formula & space group & system & functional & remark & highest phonon wavenumber at q = 0 (without LO–TO splitting) [cm-1] & expt. \\
\hline
LaFClI & #160 & biaxially strained by -1.5% in the (0001) plane & rVV10 & without LO-TO splitting & 324 & - \\
Mg4Sc4ZnCu & #65 & - & SevenNet-l3i5 (machine-learned potential) & doubtful: it relaxed to a cell whose proportions differ from the given one's by over 8%; without LO-TO splitting & 218 & - \\
Ni3Ag3O4 & #166 & - & PET-OMat-S (machine-learned potential) & without LO-TO splitting & 629 & - \\
Ba3SeTe2 & #164 & - & DFT (PBEsol) & without LO-TO splitting & 137 & - \\
NaScCdH6 & #174 & - & BLYP & without LO-TO splitting & 1360 & - \\
Pb2Cd2S3Te & #8 & - & PET-MAD-S 1.6 (machine-learned potential) & without LO-TO splitting & 238 & - \\
LiInSSe & I212121 & -1.5% uniaxial strain along [100] & DFT (PBEsol) & without LO-TO splitting & 370 & - \\
Ge3SiO8 & Immm & - & r2SCAN meta-GGA & without LO-TO splitting & 885 & - \\
CuAl2SeTe3 & #1 & - & MACE-MPA-0 (machine-learned potential) & without LO-TO splitting & 315 & - \\
Zn4S2SeTe & #156 & - & PET-OMat-S+D3(BJ) (machine-learned potential) & without LO-TO splitting & 328 & - \\
Ba2Zr2AsP & #74 & - & r2SCAN meta-GGA & without LO-TO splitting & 275 & - \\
NaLi3Sr2S4 & #8 & - & PET-MAD-S 1.6 (machine-learned potential) & without LO-TO splitting & 389 & - \\
Ge2O3 & #148 & - & DFT-LDA & without LO-TO splitting & 695 & - \\
HfZrCSe & #160 & - & DFT (PBEsol) & without LO-TO splitting & 573 & - \\
ScPS & #129 & - & DFT-LDA & without LO-TO splitting & 334 & - \\
TaIr & #141 & - & DFT (PBEsol) & without LO-TO splitting & 213 & - \\
Ga5Al2P3Sb4 & #160 & biaxially strained by -3% in the (0001) plane & r2SCAN meta-GGA & without LO-TO splitting & 446 & - \\
Sc4Sb3Se & #25 & - & HSE06 hybrid DFT & without LO-TO splitting & 297 & - \\
BaTa2As2O11 & #166 & biaxially strained by +2.4% in the (11-20) plane & r2SCAN meta-GGA & without LO-TO splitting & 1048 & - \\
AlSb & #136 & - & sX-LDA & without LO-TO splitting & 344 & AlSb (F-43m): highest zone-centre phonon 319 cm⁻¹ (infrared reststrahlen reflectivity) \\
Ge3SeTe2 & P3m1 & +1.2% biaxial strain in the (0001) plane & DFT-LDA & without LO-TO splitting & 185 & - \\
AcGaF6 & #166 & pressurized to 8 GPa & PET-MAD-S 1.6+D3(BJ) (machine-learned potential) & without LO-TO splitting & 652 & - \\
Mn3Ni & #221 & - & PET-OMat-S (machine-learned potential) & without LO-TO splitting & 257 & - \\
BeHg2Zn2Se5 & I-4m2 & - & r2SCAN meta-GGA & without LO-TO splitting & 472 & - \\
Al5Sb3Te3 & #25 & - & PET-MAD-S 1.6 (machine-learned potential) & without LO-TO splitting & 349 & - \\
HfTiSe2Te2 & #164 & uniaxial [11-20] strain of +1.5%, laterally clamped & rVV10 & without LO-TO splitting & 246 & - \\
Mg2Pd3In & R-3m & - & r2SCAN meta-GGA & without LO-TO splitting & 298 & - \\
CaYIr4 & F-43m & +2% biaxial strain in the (001) plane & PET-OMat-S (machine-learned potential) & without LO-TO splitting & 220 & - \\
Zr2PdGa & #123 & - & SevenNet-l3i5 (machine-learned potential) & doubtful: it relaxed to a cell whose proportions differ from the given one's by over 8%; without LO-TO splitting & 175 & - \\
SiO2 & Cc & - & r²SCAN+D4 & without LO-TO splitting & 1256 & SiO2 (rutile (stishovite), P42/mnm): highest zone-centre phonon 967 cm⁻¹ (Raman scattering) \\
CuZnGe & #216 & - & HSE06 hybrid DFT & without LO-TO splitting & 201 & - \\
PbZn4Te2Se3 & #8 & - & r2SCAN meta-GGA & without LO-TO splitting & 218 & - \\